{"formula": "RaPdF6", "sg": "R-3m", "xc": "PET-MAD-S 1.6 (machine-learned potential)", "Hill shear modulus [GPa]": 20.12, "Young's modulus (Voigt–Reuss–Hill average) [GPa]": 53.94, "single-crystal elastic constant C11 [GPa]": 85.44, "single-crystal elastic constant C12 [GPa]": 41.39, "single-crystal elastic constant C13 [GPa]": 33.32, "single-crystal elastic constant C33 [GPa]": 122.8}
{"formula": "niobium cobalt ruthenium silicide NbCoRuSi2", "sg": "I-4m2, No. 119", "xc": "HSE", "Hill shear modulus [GPa]": 103.7, "Young's modulus (Voigt–Reuss–Hill average) [GPa]": 270.0, "single-crystal elastic constant C11 [GPa]": 359.1, "single-crystal elastic constant C12 [GPa]": 156.6, "single-crystal elastic constant C13 [GPa]": 157.5, "single-crystal elastic constant C33 [GPa]": 388.5}
{"formula": "AlGa3P2Sb2", "sg": "Pm, No. 6", "xc": "GGA-PBEsol", "Hill shear modulus [GPa]": 37.68, "Young's modulus (Voigt–Reuss–Hill average) [GPa]": 94.91, "highest Γ-point phonon frequency of the simulation cell [1/cm]": 424.3, "energy of mixing ΔE_mix (reference states: Al2PSb and Ga2PSb, both in space group Pmc21) [meV per atom]": 4.234, "Poisson's ratio (Voigt–Reuss–Hill average)": 0.259, "calculated Vickers hardness (empirical relation) [GPa]": 5.690}
{"formula": "rubidium lithium tin chloride RbLiSnCl6", "sg": "P312, No. 149", "xc": "PET-OMat-S (machine-learned potential)", "Hill shear modulus [GPa]": 6.15, "Young's modulus (Voigt–Reuss–Hill average) [GPa]": 15.96, "single-crystal elastic constant C11 [GPa]": 23.98, "single-crystal elastic constant C12 [GPa]": 9.75, "single-crystal elastic constant C13 [GPa]": 7.42, "single-crystal elastic constant C33 [GPa]": 21.19}
{"formula": "Sn3Ge2Si", "sg": "Imm2, No. 44", "xc": "PET-MAD-S 1.6 (machine-learned potential)", "Hill shear modulus [GPa]": 29.75, "Young's modulus (Voigt–Reuss–Hill average) [GPa]": 74.95, "Poisson's ratio (Voigt–Reuss–Hill average)": 0.260, "calculated Vickers hardness (empirical relation) [GPa]": 4.492, "isotropic aggregate VP [km/s]": 4.199, "transverse sound velocity vt of the polycrystalline aggregate [km/s]": 2.392}
{"formula": "CsNaGe2F6", "sg": "Pm, No. 6", "xc": "PET-MAD-S 1.6 (machine-learned potential)", "Hill shear modulus [GPa]": 5.62, "Young's modulus (Voigt–Reuss–Hill average) [GPa]": 13.77, "Poisson's ratio (Voigt–Reuss–Hill average)": 0.226, "isotropic aggregate VP [km/s]": 2.327, "transverse sound velocity vt of the polycrystalline aggregate [km/s]": 1.384, "elastic-constant Debye temperature TD [K]": 159.3}
{"formula": "Ba2CrNbSO5", "sg": "I4mm, No. 107", "xc": "GGA-PBEsol", "remark": "not the ground state", "Hill shear modulus [GPa]": 73.52, "Young's modulus (Voigt–Reuss–Hill average) [GPa]": 184.0, "highest Γ-point phonon frequency of the simulation cell [1/cm]": 671.5, "highest spin magnetic moment among all atomic sites [Bohr magnetons]": 2.448, "Poisson's ratio (Voigt–Reuss–Hill average)": 0.251, "isotropic aggregate VP [km/s]": 5.994}
{"formula": "monoclinic KO3Cl", "sg": "P21/m, No. 11", "xc": "GGA-PBEsol", "Hill shear modulus [GPa]": 8.65, "Young's modulus (Voigt–Reuss–Hill average) [GPa]": 22.11, "Poisson's ratio (Voigt–Reuss–Hill average)": 0.278, "isotropic aggregate VP [km/s]": 3.454, "transverse sound velocity vt of the polycrystalline aggregate [km/s]": 1.915}
{"formula": "intermetallic Mn3RuSn8", "sg": "P422, No. 89", "xc": "MACE-MPA-0 (machine-learned potential)", "Hill shear modulus [GPa]": 40.15, "Young's modulus (Voigt–Reuss–Hill average) [GPa]": 100.2, "highest Γ-point phonon frequency of the simulation cell [1/cm]": 186.4, "energy of mixing ΔE_mix (reference states: MnSn2 and RuSn2, both in space group I4/mcm) [meV per atom]": -16.35, "Poisson's ratio (Voigt–Reuss–Hill average)": 0.247, "isotropic aggregate VP [km/s]": 3.802}
{"formula": "sodium magnesium zinc arsenide Na2MgZnAs2", "sg": "P-4m2, No. 115", "xc": "PET-OMAD-S (machine-learned potential)", "Hill shear modulus [GPa]": 21.61, "Young's modulus (Voigt–Reuss–Hill average) [GPa]": 54.12, "single-crystal elastic constant C11 [GPa]": 79.68, "single-crystal elastic constant C12 [GPa]": 16.42, "single-crystal elastic constant C13 [GPa]": 18.59, "single-crystal elastic constant C33 [GPa]": 62.30}
{"formula": "NaK3S2", "sg": "P-4m2", "xc": "GAM", "Hill shear modulus [GPa]": 4.72, "Young's modulus (Voigt–Reuss–Hill average) [GPa]": 13.11, "single-crystal elastic constant C11 [GPa]": 30.16, "single-crystal elastic constant C12 [GPa]": 17.98, "single-crystal elastic constant C13 [GPa]": 10.53}
{"formula": "Nb3C", "sg": "Cmcm", "xc": "PET-OMat-S (machine-learned potential)", "Hill shear modulus [GPa]": 81.45, "Young's modulus (Voigt–Reuss–Hill average) [GPa]": 217.3, "Poisson's ratio (Voigt–Reuss–Hill average)": 0.334, "isotropic aggregate VP [km/s]": 6.308, "transverse sound velocity vt of the polycrystalline aggregate [km/s]": 3.148, "elastic-constant Debye temperature TD [K]": 429.4}
{"formula": "Sr2AuO2Br", "sg": "R-3m, No. 166", "xc": "PET-OMAD-S (machine-learned potential)", "Hill shear modulus [GPa]": 16.97, "Young's modulus (Voigt–Reuss–Hill average) [GPa]": 45.78, "single-crystal elastic constant C11 [GPa]": 81.03, "single-crystal elastic constant C12 [GPa]": 43.97, "single-crystal elastic constant C13 [GPa]": 30.68, "single-crystal elastic constant C33 [GPa]": 82.06}
{"formula": "BaGa2O4", "sg": "I41/a", "xc": "GGA-PBEsol", "Hill shear modulus [GPa]": 23.92, "Young's modulus (Voigt–Reuss–Hill average) [GPa]": 66.79, "single-crystal elastic constant C11 [GPa]": 139.2, "single-crystal elastic constant C12 [GPa]": 54.97, "single-crystal elastic constant C13 [GPa]": 99.60}
{"formula": "CaH4O2BrCl", "sg": "Cm", "xc": "MACE-MPA-0 (machine-learned potential)", "remark": "doubtful", "Hill shear modulus [GPa]": 5.27, "Young's modulus (Voigt–Reuss–Hill average) [GPa]": 14.61, "Poisson's ratio (Voigt–Reuss–Hill average)": 0.385, "isotropic aggregate VP [km/s]": 3.857, "transverse sound velocity vt of the polycrystalline aggregate [km/s]": 1.667, "elastic-constant Debye temperature TD [K]": 211.6}
{"formula": "intermetallic Ag2PtCuAl2", "sg": "C2, No. 5", "xc": "PET-OMat-S (machine-learned potential)", "Hill shear modulus [GPa]": 47.74, "Young's modulus (Voigt–Reuss–Hill average) [GPa]": 126.2, "Poisson's ratio (Voigt–Reuss–Hill average)": 0.322, "isotropic aggregate VP [km/s]": 4.419, "transverse sound velocity vt of the polycrystalline aggregate [km/s]": 2.266, "elastic-constant Debye temperature TD [K]": 301.6}
{"formula": "hafnium scandium phosphide Hf3ScP4", "sg": "P3m1, No. 156", "xc": "SevenNet-l3i5 (machine-learned potential)", "Hill shear modulus [GPa]": 59.94, "Young's modulus (Voigt–Reuss–Hill average) [GPa]": 156.3, "single-crystal elastic constant C11 [GPa]": 193.2, "single-crystal elastic constant C12 [GPa]": 85.46, "single-crystal elastic constant C13 [GPa]": 109.0, "single-crystal elastic constant C33 [GPa]": 210.2}
{"formula": "ordered InP0.6As0.4", "sg": "Imm2, No. 44", "xc": "GFN1-xTB (tight binding)", "Hill shear modulus [GPa]": 20.36, "Young's modulus (Voigt–Reuss–Hill average) [GPa]": 55.01, "Poisson's ratio (Voigt–Reuss–Hill average)": 0.351, "calculated Vickers hardness (empirical relation) [GPa]": 3.074, "isotropic aggregate VP [km/s]": 4.210, "transverse sound velocity vt of the polycrystalline aggregate [km/s]": 2.018}
{"formula": "TlSbBr6", "sg": "C2/m, No. 12", "xc": "GGA-PBEsol", "Hill shear modulus [GPa]": 3.28, "Young's modulus (Voigt–Reuss–Hill average) [GPa]": 8.43, "Poisson's ratio (Voigt–Reuss–Hill average)": 0.284, "isotropic aggregate VP [km/s]": 1.546, "transverse sound velocity vt of the polycrystalline aggregate [km/s]": 0.850}
{"formula": "InGa3Sb3As", "sg": "Cm, No. 8", "xc": "PET-OMAD-S (machine-learned potential)", "Hill shear modulus [GPa]": 25.16, "Young's modulus (Voigt–Reuss–Hill average) [GPa]": 64.30, "Poisson's ratio (Voigt–Reuss–Hill average)": 0.278, "calculated Vickers hardness (empirical relation) [GPa]": 3.799, "isotropic aggregate VP [km/s]": 3.832, "transverse sound velocity vt of the polycrystalline aggregate [km/s]": 2.125}
{"formula": "calcium cobalt carbide Ca3CoC4", "sg": "C2/m, No. 12", "xc": "PET-OMat-S (machine-learned potential)", "remark": "doubtful: it relaxed to a cell whose proportions differ from the given one's by over 8%", "Hill shear modulus [GPa]": 29.24, "Young's modulus (Voigt–Reuss–Hill average) [GPa]": 76.96, "Poisson's ratio (Voigt–Reuss–Hill average)": 0.316, "isotropic aggregate VP [km/s]": 5.968, "transverse sound velocity vt of the polycrystalline aggregate [km/s]": 3.096, "elastic-constant Debye temperature TD [K]": 414.1}
{"formula": "TeSeO6", "sg": "R-3, No. 148", "case": "1 + 1 superlattice", "xc": "PET-MAD-S 1.6 (machine-learned potential)", "Hill shear modulus [GPa]": 130.8, "Young's modulus (Voigt–Reuss–Hill average) [GPa]": 294.9, "highest Γ-point phonon frequency of the simulation cell [1/cm]": 805.7, "Poisson's ratio (Voigt–Reuss–Hill average)": 0.127, "isotropic aggregate VP [km/s]": 7.129, "transverse sound velocity vt of the polycrystalline aggregate [km/s]": 4.660}
{"formula": "antifluorite Mg2Ge", "sg": "Fm-3m", "xc": "GGA-PBEsol", "Hill shear modulus [GPa]": 43.18, "Young's modulus (Voigt–Reuss–Hill average) [GPa]": 101.9, "single-crystal elastic constant C11 [GPa]": 112.4, "single-crystal elastic constant C12 [GPa]": 23.44, "single-crystal elastic constant C44 [GPa]": 42.34, "Poisson's ratio (Voigt–Reuss–Hill average)": 0.180, "experimental value": "shear modulus = 46.9 GPa (single crystal, isotropic average of measured single-crystal elastic constants), C11 = 117.9 GPa, C12 = 23 GPa (single crystal, 298 K, adiabatic), C44 = 46.5 GPa (sound velocities)"}
{"formula": "CuAgZnSiSTe3", "sg": "P1, No. 1", "xc": "GGA-PBEsol", "Hill shear modulus [GPa]": 22.07, "Young's modulus (Voigt–Reuss–Hill average) [GPa]": 58.87, "highest Γ-point phonon frequency of the simulation cell [1/cm]": 418.9, "energy of mixing ΔE_mix (reference states: Cu2ZnSiSTe3 and Ag2ZnSiSTe3, both in space group Cm) [meV per atom]": 3.488, "Poisson's ratio (Voigt–Reuss–Hill average)": 0.334, "isotropic aggregate VP [km/s]": 3.959}
{"formula": "SrMg5N2Sb2", "sg": "I4/mmm", "xc": "GGA-PBEsol", "Hill shear modulus [GPa]": 56.73, "Young's modulus (Voigt–Reuss–Hill average) [GPa]": 135.9, "highest Γ-point phonon frequency of the simulation cell [1/cm]": 479.7, "Poisson's ratio (Voigt–Reuss–Hill average)": 0.198, "isotropic aggregate VP [km/s]": 5.856, "transverse sound velocity vt of the polycrystalline aggregate [km/s]": 3.593}
{"formula": "calcium chromate", "sg": "I41/amd, No. 141", "case": "at 2.5 GPa", "xc": "GGA-PBEsol", "Hill shear modulus [GPa]": 29.52, "Young's modulus (Voigt–Reuss–Hill average) [GPa]": 80.03, "single-crystal elastic constant C11 [GPa]": 172.4, "single-crystal elastic constant C12 [GPa]": 32.40, "single-crystal elastic constant C13 [GPa]": 55.58}
{"formula": "intermetallic Sr2Sn", "sg": "Fm-3m, No. 225", "xc": "PET-OMAD-S (machine-learned potential)", "Hill shear modulus [GPa]": 10.13, "Young's modulus (Voigt–Reuss–Hill average) [GPa]": 27.05, "single-crystal elastic constant C11 [GPa]": 48.41, "single-crystal elastic constant C12 [GPa]": 16.82, "single-crystal elastic constant C44 [GPa]": 7.46, "Poisson's ratio (Voigt–Reuss–Hill average)": 0.335}
{"formula": "indium gold antimonide InAu2Sb", "sg": "Pm, No. 6", "xc": "MACE-MPA-0 (machine-learned potential)", "Hill shear modulus [GPa]": 13.79, "Young's modulus (Voigt–Reuss–Hill average) [GPa]": 38.75, "Poisson's ratio (Voigt–Reuss–Hill average)": 0.405, "isotropic aggregate VP [km/s]": 2.734, "transverse sound velocity vt of the polycrystalline aggregate [km/s]": 1.095, "elastic-constant Debye temperature TD [K]": 130.3}
{"formula": "calcium mercury fluoride CaHgF4", "sg": "P4/mmm, No. 123", "case": "1 + 1 superlattice", "xc": "PET-MAD-S 1.6 (machine-learned potential)", "Hill shear modulus [GPa]": 31.60, "Young's modulus (Voigt–Reuss–Hill average) [GPa]": 85.14, "Poisson's ratio (Voigt–Reuss–Hill average)": 0.347, "isotropic aggregate VP [km/s]": 4.623, "transverse sound velocity vt of the polycrystalline aggregate [km/s]": 2.238, "elastic-constant Debye temperature TD [K]": 311.5}
{"formula": "calcium indate", "sg": "Cmcm, No. 63", "xc": "GGA-PBEsol", "Hill shear modulus [GPa]": 65.71, "Young's modulus (Voigt–Reuss–Hill average) [GPa]": 171.5, "Poisson's ratio (Voigt–Reuss–Hill average)": 0.305, "isotropic aggregate VP [km/s]": 6.102, "transverse sound velocity vt of the polycrystalline aggregate [km/s]": 3.232}
{"formula": "CsNaH2", "sg": "R3m", "xc": "GGA-PBEsol", "Hill shear modulus [GPa]": 5.48, "Young's modulus (Voigt–Reuss–Hill average) [GPa]": 14.69, "single-crystal elastic constant C11 [GPa]": 26.03, "single-crystal elastic constant C12 [GPa]": 12.48, "single-crystal elastic constant C13 [GPa]": 4.50}
{"formula": "rubidium cesium zinc oxide RbCsZnO2", "sg": "I4mm, No. 107", "xc": "GGA-PBEsol", "Hill shear modulus [GPa]": 9.94, "Young's modulus (Voigt–Reuss–Hill average) [GPa]": 26.53, "single-crystal elastic constant C11 [GPa]": 33.77, "single-crystal elastic constant C12 [GPa]": 16.33, "single-crystal elastic constant C13 [GPa]": 23.84}